With rev-vdW-DF2, we obtain for trigonal Sn4C3Ge (space group P3m1, No. 156) a volume of 19.0 Å³ per atom.
Calculations on trigonal BaGaGeH (space group P3m1, No. 156) ((11-20)-plane biaxial strain: +3%) with r2SCAN meta-GGA yield a volume of 22.5 Å³ per atom.
Calculations on LiPtIn2 (space group Fm-3m) with DFT-LDA yield a volume of 16.8 Å³ per atom.
In the lab, NdFeO3 (Pnma) at ambient pressure shows a volume of 11.82 Å³/atom (293 K, diffraction). Calculations on cubic neodymium orthoferrite (space group Pm-3m, No. 221) (pressure: 15 GPa) with PET-OMat-S (machine-learned potential) (remark: not the ground state) yield a volume of 10.6 Å³ per atom.
Calculations on LaFePtSn2 (space group I-4m2) with RPBE yield a volume of 23.8 Å³ per atom.
With PET-OMat-S (machine-learned potential), we obtain for CoSi (space group F-43m) a volume of 16.4 Å³ per atom.
Calculations on RuCo4Ni2 (space group Cm) (+1.6% biaxial strain in the (010) plane) with DFT (PBEsol) yield a volume of 11.1 Å³ per atom.
Calculations on trigonal Zr2NbN3 (space group P-3m1, No. 164) with AM05 yield a volume of 11.4 Å³ per atom.
With r2SCAN meta-GGA, we obtain for orthorhombic ordered W0.25Mo0.75C (space group Pmm2, No. 25) a volume of 10.4 Å³ per atom.
With MACE-MPA-0 (machine-learned potential), we obtain for CuPt-ordered In0.5Ga0.5P ((0001)-plane biaxial strain: -1.5%) a volume of 23.4 Å³ per atom.
Calculations on orthorhombic Mo2CrN3 (space group Cmc21, No. 36) ((001)-plane biaxial strain: +2.4%) with PET-OMat-S (machine-learned potential) yield a volume of 9.8 Å³ per atom.
Calculations on rhombohedral ZnScAlSe4 (space group R3m, No. 160) (pressure: 4 GPa) with DFT (PBEsol) yield a volume of 21.9 Å³ per atom.
Calculations on monoclinic ordered Ga1.5Al0.5AsBi (space group Pm, No. 6) ((001)-plane biaxial strain: +1%) with DFT (PBE) yield a volume of 28.8 Å³ per atom.
Experiment gives unstrained Rb2GeS3 (C2/m) a volume of 30.40 Å³/atom (296 K, diffraction). Calculations on monoclinic Rb2GeS3 (space group C2/m, No. 12) ((001)-plane biaxial strain: +1.5%) with DFT (PBEsol) yield a volume of 30.7 Å³ per atom.
Calculations on MgZnTe2 (space group P3m1) (+1.5% biaxial strain in the (11-20) plane) with CHGNet 0.3.0 (machine-learned potential) yield a volume of 32.1 Å³ per atom.
In the lab, BaZrO3 (Pm-3m) shows a volume of 14.73 Å³/atom (diffraction). With DFT (PBEsol), we obtain for cubic barium zirconate (space group Pm-3m, No. 221) a volume of 14.6 Å³ per atom.